| crystal | symmetry | case | functional | theoretical band gap [eV] | lab value |
|---|---|---|---|---|---|
| orthorhombic TlTaS₃ | Pnma, orthorhombic | +0.75% axial strain in the [100] direction | PBE0@PBE | 1.91 | unstrained TlTaS3 (chain structure of edge-sharing double octahedra, Pnma): band gap 0.78 eV (powder, optical measurement) |
| tetragonal Hf₂ZrTiO₈ | P4̄2m, tetragonal | +1.5% (001) biaxial strain, out-of-plane dimension fixed | GLLB-SC | 5.70 | - |